{"formula": "MnK3O3", "sg": "P2_1/c, #14", "xc": "r²SCAN", "Curie Weiss temperature [K]": -164}
{"formula": "CrPbO4", "sg": "P2_1/c, #14", "case": "at the r2SCAN geometry", "xc": "G0W0@r²SCAN", "calculated band gap [eV]": 3.25, "expt.": "band gap = 2.3 eV (monazite, monoclinic P21/n, optical absorption)"}